{"formula": "ordered Hg0.875Zn0.125Te", "sg": "Amm2, orthorhombic", "case": "neutral missing tellurium atom (site 4 of 5), calculated in a cell of 32 atoms", "xc": "HSE06", "calculated widest gap near the Fermi level [eV]": 0.813, "calculated gap between filled and empty levels [eV]": 0.813}
{"formula": "NbCl3Br", "sg": "C2/m", "case": "neutral Br interstitial, 30-atom cell", "xc": "LDA", "remark": "doubtful", "calculated widest gap near the Fermi level [eV]": 0.241}
{"formula": "Na2LiScCl6", "sg": "R3", "case": "neutral Li-on-Sc antisite, 40-atom cell", "xc": "HSE06", "remark": "doubtful", "calculated widest gap near the Fermi level [eV]": 2.464}
{"formula": "Sn2TiO4", "sg": "P42/mbc, tetragonal", "case": "palladium substituting for tin, 1 out of 8", "xc": "BLYP", "calculated widest gap near the Fermi level [eV]": 0.671, "calculated gap between filled and empty levels [eV]": 0.063, "lab value": "Sn2TiO4 (P42/mbc): optical gap = 1.5 eV (roughly, the onset of the photovoltage, at an unstated temperature, by surface photovoltage spectroscopy, on a powder)"}
{"formula": "Sc2S3 (scandium(III) sulfide)", "sg": "P-1, triclinic", "xc": "HSE06", "calculated widest gap near the Fermi level [eV]": 2.245, "calculated gap between filled and empty levels [eV]": 2.245, "lab value": "Sc2S3 (Fddd): band gap = 2.8 eV"}
{"formula": "In7P3As4", "sg": "Imm2, orthorhombic", "xc": "GW (G₀W₀@r2SCAN)", "calculated widest gap near the Fermi level [eV]": 0.683, "calculated gap between filled and empty levels [eV]": 0.683}
{"formula": "tetragonal strontium titanate", "sg": "I4/mcm, tetragonal", "case": "zinc substituting for titanium, 1 out of 8", "xc": "PBEsol", "calculated widest gap near the Fermi level [eV]": 1.918, "calculated gap between filled and empty levels [eV]": 0.000, "lab value": "SrTiO3 (perovskite, I4/mcm): band gap = 3.25 eV (single crystal, 8 K, time-gated photoluminescence)"}
{"formula": "VAl4O7", "sg": "Cmcm, orthorhombic", "case": "neutral oxygen self-interstitial, calculated in a cell of 24 atoms", "xc": "r²SCAN", "remark": "doubtful", "calculated widest gap near the Fermi level [eV]": 1.245}
{"formula": "RbH3O2", "sg": "Cmc21, orthorhombic", "case": "cesium substituting for rubidium, 1 out of 6", "xc": "GW (G₀W₀@HSE06)", "calculated widest gap near the Fermi level [eV]": 7.377, "calculated gap between filled and empty levels [eV]": 7.377}
{"formula": "Eu2H3Cl", "sg": "P-3m1, trigonal", "xc": "HSE06", "calculated widest gap near the Fermi level [eV]": 1.435, "calculated gap between filled and empty levels [eV]": 1.435, "largest spin moment on one atom [μB]": 6.811}
{"formula": "Ta2O5 (tantalum pentoxide)", "sg": "Cmmm, orthorhombic", "case": "silver substituting for tantalum, 1 out of 8", "xc": "HSE06", "calculated widest gap near the Fermi level [eV]": 1.781, "calculated gap between filled and empty levels [eV]": 0.090, "lab value": "undoped Ta2O5 (phase not stated): band gap = 3.9 eV"}
{"formula": "BaMgSiS4", "sg": "P21/m", "case": "Sb substituting for Mg, 1 in 4", "xc": "r²SCAN", "calculated widest gap near the Fermi level [eV]": 1.512, "calculated gap between filled and empty levels [eV]": 0.854}
{"formula": "LiH2N", "case": "nickel substituting for lithium in a sheet, doped with 8.33% nickel", "xc": "r²SCAN", "remark": "doubtful", "calculated widest gap near the Fermi level [eV]": 1.443}
{"formula": "1T-hafnium disulfide", "sg": "P-3m1, trigonal", "xc": "rVV10", "calculated widest gap near the Fermi level [eV]": 0.971, "calculated gap between filled and empty levels [eV]": 0.971, "lab value": "band gap = 1.96 eV (indirect)"}
{"formula": "lithium niobite (LiNbO2)", "case": "gold substituting for niobium, 1 out of 8", "xc": "HSE12s", "remark": "doubtful", "calculated widest gap near the Fermi level [eV]": 0.582}
{"formula": "Pb4S2SeTe", "sg": "Pm, monoclinic", "case": "neutral sulfur-on-selenium antisite defect, calculated in a cell of 32 atoms", "xc": "HSE06", "calculated widest gap near the Fermi level [eV]": 0.681, "calculated gap between filled and empty levels [eV]": 0.681}
{"formula": "Ba2GeSe4", "sg": "P21/m, monoclinic", "xc": "LDA", "calculated widest gap near the Fermi level [eV]": 1.338, "calculated gap between filled and empty levels [eV]": 1.338}
{"formula": "BSF", "sg": "Amm2, orthorhombic", "case": "neutral sulfur self-interstitial, calculated in a cell of 24 atoms", "xc": "r2SCAN+D3(BJ)", "calculated widest gap near the Fermi level [eV]": 2.466, "calculated gap between filled and empty levels [eV]": 2.466}
{"formula": "SnGe8Si3", "sg": "Cm, monoclinic", "xc": "HSE06", "calculated widest gap near the Fermi level [eV]": 0.703, "calculated gap between filled and empty levels [eV]": 0.703}
{"formula": "Ga2Ti2O7", "sg": "P21/c", "case": "Al substituting for Ga, 1 in 8", "xc": "HSE06", "calculated widest gap near the Fermi level [eV]": 5.218, "calculated gap between filled and empty levels [eV]": 5.218}
{"formula": "ordered In0.2Ga0.8As", "sg": "I-4m2, tetragonal", "xc": "MS1", "calculated widest gap near the Fermi level [eV]": 0.450, "calculated gap between filled and empty levels [eV]": 0.450, "lab value": "In0.2Ga0.8As (alloy, F-43m): band gap = 1.13 eV (film, 300 K, direct; epitaxial single crystal on (100) GaAs, n = 1e17-1e18 cm-3, electroreflectance)"}
{"formula": "GaAl6N7", "sg": "Imm2, orthorhombic", "case": "silicon substituting for aluminum (site 3 of 3), doped with 16.7% silicon", "xc": "LDA", "calculated widest gap near the Fermi level [eV]": 2.806, "calculated gap between filled and empty levels [eV]": 0.000}
{"formula": "juangodoyite Na2CuC2O6", "case": "lithium substituting for sodium, 1 out of 8", "xc": "PBEsol", "calculated widest gap near the Fermi level [eV]": 2.790, "calculated gap between filled and empty levels [eV]": 0.671}
{"formula": "TiSi3O8", "sg": "C2", "case": "neutral O vacancy (site 1 of 4), 24-atom cell", "xc": "HSE06", "calculated widest gap near the Fermi level [eV]": 5.498, "calculated gap between filled and empty levels [eV]": 5.498}